{"compound": "LaNi2B2C", "space_group": "I4/mmm", "system": "(112) surface, no spin", "method": "DFT (r2SCAN)", "work function [eV]": 3.43}
{"compound": "PdHfP(101) slab", "space_group": "#62", "method": "DFT (r2SCAN)", "work function [eV]": 4.57}
{"compound": "BeCu(211) slab", "space_group": "#221", "method": "DFT (PBE)", "work function [eV]": 4.47}
{"compound": "NiSc(211) slab", "space_group": "#221", "system": "spin polarisation off", "method": "DFT (r2SCAN)", "work function [eV]": 3.30}
{"compound": "B2 IrY(110) slab", "space_group": "#221", "method": "DFT (r2SCAN)", "work function [eV]": 3.74}
{"compound": "B2 AuY(211) slab", "space_group": "#221", "method": "DFT (r2SCAN)", "work function [eV]": 3.19}
{"compound": "body-centered cubic columbium(110) slab", "method": "DFT (r2SCAN)", "work function [eV]": 4.58, "experiment": "work function 4.63 eV ((110) face)"}
{"compound": "NbOs2Ir", "space_group": "P4/mmm", "system": "(111) surface", "method": "DFT (r2SCAN)", "work function [eV]": 4.94}
{"compound": "Al3Cu2(11-20) slab", "space_group": "#164", "method": "DFT (r2SCAN)", "work function [eV]": 4.56}
{"compound": "Zn3V(111) slab", "space_group": "#221", "method": "DFT (r2SCAN)", "work function [eV]": 4.35}
{"compound": "hcp hafnium metal(10-11) slab", "method": "DFT (PBE)", "work function [eV]": 3.96, "experiment": "Hf (P63/mmc): work function 3.9 eV (commercially pure, 0.2-3% Zr)"}
{"compound": "Heusler InAu2Y(111) slab", "method": "DFT (r2SCAN)", "work function [eV]": 4.34}
{"compound": "Ir2CeB2C(112) slab", "space_group": "#139", "method": "DFT (r2SCAN)", "work function [eV]": 4.13}
{"compound": "CrB-type strontium monosilicide(010) slab", "method": "DFT (PBE)", "work function [eV]": 1.80}
{"compound": "antiperovskite SnCa3O(110) slab", "method": "DFT (PBE)", "work function [eV]": 1.90}
{"compound": "MoSi2-type Au2Al", "space_group": "I4/mmm", "system": "(110) surface", "method": "DFT (r2SCAN)", "work function [eV]": 4.80}